[r2SCAN+U+rVV10] CsTlWCl6 (P312): distance to the convex hull = 116 meV atom⁻¹, crystal density = 3.81 g/cm^3
[r2SCAN] CrMnCoGa (F-43m): CIELAB lightness = 76, a* = -5, b* value = 4, C*_ab = 6
[HSE06] NbVF6 (P-1): size of the largest magnetic moment inside any vanadium atomic sphere = 2.24 Bohr magnetons, size of the largest magnetic moment inside any niobium atomic sphere = 0.54 Bohr magnetons
[r2SCAN] Sr3Pd4Ga4 (I-43m): Pd 4d orbital occupancy per atom = 9.3, occupied Pd 4d band center relative to the Fermi level = -3.39 eV, Ga 4s orbital occupancy per atom = 1.4, occupied Ga 4s band center relative to the Fermi level = -6.33 eV, Ga 4p orbital occupancy per atom = 2.4, occupied Ga 4p band center relative to the Fermi level = -2.29 eV
[r2SCAN] Ca3Ga4Ge2 (P-62m): resistivity × MFP, worst axis = 23.9 ×10⁻¹⁶ Ω m²
[r2SCAN+rVV10] K2Ni3Te4 (Fmmm): ΔH_f = -0.50 eV atom⁻¹
[r2SCAN+rVV10] BiTi2Se6 (C2/m): mean Bader effective charge Q_B of Bi = 1.11 e, mean Bader effective charge Q_B of Ti = 1.72 e, mean Bader effective charge Q_B of Se = -0.76 e
[r2SCAN] Hf2Ta4C3As3 (C2/c): DOS(E_F) (with SOC) = 0.23 per eV per atom
[r2SCAN+rVV10] BaAgTeSe3 (P21/m): principal component of the electric field gradient at the silver site = 4.52 ×10²¹ V/m², Ag quadrupolar asymmetry parameter η_Q = 0.47, principal component of the electric field gradient at the barium site = 7.18 ×10²¹ V/m², Ba quadrupolar asymmetry parameter η_Q = 0.41, absolute value of the nuclear quadrupole coupling constant of barium = 41.0 MHz, highest nuclear quadrupole resonance frequency of barium = 21.1 MHz
[r2SCAN+U] FeInVF6 (C2): calculated min. direct gap = 1.48 eV
[r2SCAN] Ca3Ga2Al4 (C2/m): modulus of rigidity = 38.4 GPa, tensile modulus = 91.9 GPa, ν = 0.20, crystal density = 2.99 g/cm^3, incompressibility K = 46.8 GPa, universal anisotropy index A^U = 0.83
[r2SCAN] potassium metaarsenate (P-1): mean atoms-in-molecules (AIM) basin volume for K = 20.4 Å³, mean atoms-in-molecules (AIM) basin volume for As = 8.3 Å³, mean atoms-in-molecules (AIM) basin volume for O = 18.6 Å³
[r2SCAN+rVV10] Cs2AgMnSe4 (Fddd): Se 4p orbital occupancy per atom = 4.7, occupied Se 4p band center relative to the Fermi level = -2.33 eV
[r2SCAN+rVV10] BaFe2Se3 (Pm): highest spin moment in any atom-centred sphere = 3.17 Bohr magnetons; vs measured: BaFe2Se3 (orthorhombic Pnma): ordered moment = 2.8 μB (powder, for Fe, neutron scattering)
[r2SCAN] MnFe2CoP2 (Pmc21): cell volume per atom = 11.2 Å3/atom
[r2SCAN] Ti4Mo3Zn (Pmmm): ΔH_f = -0.11 eV atom⁻¹
[HSE06] ZnPu2F8 (C2/m): calculated energy gap = 3.72 eV
[r2SCAN+rVV10] Ba2MnNpS5 (Cmc21): DOS effective mass m_d* of the conduction band = 11 m_e, effective DOS N_c (T = 300 K) = 9e+20 cm^-3, ΔE to next CB (same spin) = 0.00 eV, effective mass of holes = 5.0 m_e, density of states effective mass of holes = 5.2 m_e, hole effective density of states (Nv) at 300 K = 3e+20 cm^-3
[r2SCAN+rVV10] Rb3Y2HfS6 (C2/m): Y 4d partial density of states at the Fermi level per eV per Y atom = 0.79, Hf 5d partial density of states at the Fermi level per eV per Hf atom = 1.39, S 3p partial density of states at the Fermi level per eV per S atom = 0.073
[r2SCAN+rVV10] CaZn2BiSb (P3m1): reflectivity for light of wavelength 450 nm = 51 %, reflectivity for light of wavelength 550 nm = 46 %, reflectivity for light of wavelength 633 nm = 44 %, reflectivity for light of wavelength 650 nm = 44 %
[r2SCAN] Y3Mn2N6 (I4/mmm): CIELAB lightness = 65, a* = -4, b* value = -4, C*_ab = 6
[r2SCAN] Cs2(PF6)F2 (C2/m): DOS effective mass m_d* of the conduction band = 20 m_e, effective DOS N_c (T = 300 K) = 2.3e+21 cm^-3, ΔE to next CB (same spin) = 4.52 eV, energy separation to the opposite-spin conduction band minimum = 4.50 eV, density of states effective mass of holes = 24 m_e, hole effective density of states (Nv) at 300 K = 2.9e+21 cm^-3
[r2SCAN] ZrNb2As (Cmcm): CIELAB lightness = 77, a* = -1, b* value = 2, C*_ab = 3
[r2SCAN] YTa4C4 (I4/m): cell volume per atom = 13.2 Å3/atom